Simulation summary

- TaHf2NbGe4 (Pmmm), +2.4% biaxial strain in the (001) plane: DFT-PBEsol N(E) within ~0.2 eV of EF 0.512 states/eV per atom, ΔE vs. the undeformed cell 10.28 meV/atom, avg. in-plane stress (+ = tension) 4.107 GPa
- CHfN4Ti4 (R3m), +1% uniaxial strain parallel to [11-20]: DFT-PBE N(E) within ~0.2 eV of EF 0.389 states/eV per atom, ΔE vs. the undeformed cell 1.292 meV/atom, uniaxial stress σ (positive in tension) 4.175 GPa
- Co3Mn2S2 (R-3m): DFT-PBE N(E) within ~0.2 eV of EF 0.802 states/eV per atom, spin polarization ratio near the Fermi energy 58.70 %, largest on-site spin moment 3.545 Bohr magnetons
- Hg3AsBi (Cmme): LAK N(E) within ~0.2 eV of EF 0.311 states/eV per atom
- N3VW2 (P-6m2): DFT-PBE N(E) within ~0.2 eV of EF 0.478 states/eV per atom
- Bi4CdGaSr2 (I-4m2): LAK N(E) within ~0.2 eV of EF 0.251 states/eV per atom
- BaIrO4Sr (I4mm), biaxially strained by -1.2% in the (001) plane: DFT-PBEsol N(E) within ~0.2 eV of EF 0.502 states/eV per atom, ΔE vs. the undeformed cell 4.482 meV/atom, avg. in-plane stress (+ = tension) -4.366 GPa
- Ru4Co3 (R-3m): DFT (LDA) N(E) within ~0.2 eV of EF 1.440 states/eV per atom, spin polarization ratio near the Fermi energy 4.10 %, largest on-site spin moment 0.350 Bohr magnetons
- HfN4Ti2W (P3m1), under an applied pressure of 4.5 GPa: DFT-PBE N(E) within ~0.2 eV of EF 0.507 states/eV per atom
- MoNb (R-3m): WC N(E) within ~0.2 eV of EF 0.860 states/eV per atom, Fermi velocity averaged over the Fermi surface 6.054 10⁵ m/s
- epsilon-NNi3: DFT-PBEsol N(E) within ~0.2 eV of EF 0.599 states/eV per atom
- Bi2Hg3 (Pn-3m), at the lattice parameters of Sn3Bi2: DFT-PBEsol (remark: doubtful) N(E) within ~0.2 eV of EF 0.653 states/eV per atom
- TaV2W3 (Cmmm), -1.5% uniaxial strain parallel to [100]: DFT (LDA) N(E) within ~0.2 eV of EF 0.758 states/eV per atom, ΔE vs. the undeformed cell 2.790 meV/atom, uniaxial stress σ (positive in tension) -4.297 GPa
- rocksalt NZr: AM05 N(E) within ~0.2 eV of EF 0.323 states/eV per atom, Fermi velocity averaged over the Fermi surface 10.44 10⁵ m/s, G_VRH 157.4 GPa, E_VRH 395.3 GPa, C11 582.9 GPa, C12 112.8 GPa [measured: shear modulus 160 GPa, Young's modulus 510 GPa (fcc), C11 471 GPa (rock salt), C12 88 GPa (295 K, neutron scattering)]
- HfSi2Ta (Pmmm): DFT (r2SCAN) N(E) within ~0.2 eV of EF 0.460 states/eV per atom, Fermi velocity averaged over the Fermi surface 6.293 10⁵ m/s
- ordered Hf0.4Ti0.6N (R-3m), -1% uniaxial strain parallel to [0001]: DFT-PBEsol N(E) within ~0.2 eV of EF 0.369 states/eV per atom, ΔE vs. the undeformed cell 1.264 meV/atom, uniaxial stress σ (positive in tension) -3.810 GPa
- Pt3Te2, sheet, isotropic in-plane strain of +1%: revPBE (remark: doubtful) N(E) within ~0.2 eV of EF 0.350 states/eV per atom
- bct Sn (I4/mmm): AM05 N(E) within ~0.2 eV of EF 0.538 states/eV per atom, Fermi velocity averaged over the Fermi surface 15.10 10⁵ m/s
- MoReSe4 (P-6m2): DFT-PBEsol N(E) within ~0.2 eV of EF 0.595 states/eV per atom
- Au3Cd2 (C2/m), -0.5% uniaxial strain parallel to [010]: DFT-PBEsol N(E) within ~0.2 eV of EF 0.269 states/eV per atom, ΔE vs. the undeformed cell 0.056 meV/atom, uniaxial stress σ (positive in tension) -0.041 GPa
- L12 Fe3Pt (Pm-3m), +2% uniaxial strain parallel to [001]: DFT-PBE N(E) within ~0.2 eV of EF 1.117 states/eV per atom, spin polarization ratio near the Fermi energy -42.63 %, largest on-site spin moment 2.624 Bohr magnetons [measured: unstrained Fe3Pt (Pm-3m): ordered moment 2.7 μB (for Fe)]
- CuS2Zn (P3m1): DFT-PBE N(E) within ~0.2 eV of EF 0.504 states/eV per atom, Fermi velocity averaged over the Fermi surface 3.681 10⁵ m/s, G_VRH 22.40 GPa, E_VRH 60.71 GPa, C11 101.4 GPa, C12 57.54 GPa
- MoO6TaV2 (R3), -0.5% uniaxial strain parallel to [0001]: DFT-PBE N(E) within ~0.2 eV of EF 0.462 states/eV per atom, spin polarization ratio near the Fermi energy 75.62 %, largest on-site spin moment 1.474 Bohr magnetons, ΔE vs. the undeformed cell 0.157 meV/atom, uniaxial stress σ (positive in tension) -1.068 GPa
- MoTaTiW (Cmm2): WC N(E) within ~0.2 eV of EF 1.075 states/eV per atom
- CN3Nb4 (Pmm2), under an applied pressure of 9 GPa: DFT-PBE N(E) within ~0.2 eV of EF 0.376 states/eV per atom
- B4Co3FeY2 (C222), uniaxial ε_[001] = +3.6%, ε⊥ = 0: vdW-DF N(E) within ~0.2 eV of EF 0.417 states/eV per atom, ΔE vs. the undeformed cell 14.15 meV/atom, uniaxial stress σ (positive in tension) 10.04 GPa
- IrRhPd2 (C2/m), -1% uniaxial strain along [001]: DFT (LDA) N(E) within ~0.2 eV of EF 1.440 states/eV per atom, Fermi velocity averaged over the Fermi surface 3.459 10⁵ m/s
- CGeSi2 (Pm): PBE+D3(BJ) N(E) within ~0.2 eV of EF 0.067 states/eV per atom
- CoNiSe2 (P-3m1), under an applied pressure of 2.5 GPa: DFT (r2SCAN) N(E) within ~0.2 eV of EF 0.751 states/eV per atom, Fermi velocity averaged over the Fermi surface 3.463 10⁵ m/s
- MnP-type GeNi, +1.5% [001]/[100] shear strain: DFT (LDA) N(E) within ~0.2 eV of EF 0.304 states/eV per atom
- HfO6RuSr2 (I4/m): DFT-PBEsol N(E) within ~0.2 eV of EF 0.268 states/eV per atom, spin polarization ratio near the Fermi energy -94.22 %
- HfO6RuSn2 (I4/m): DFT-PBEsol N(E) within ~0.2 eV of EF 0.365 states/eV per atom, spin polarization ratio near the Fermi energy -59.20 %, largest on-site spin moment 1.271 Bohr magnetons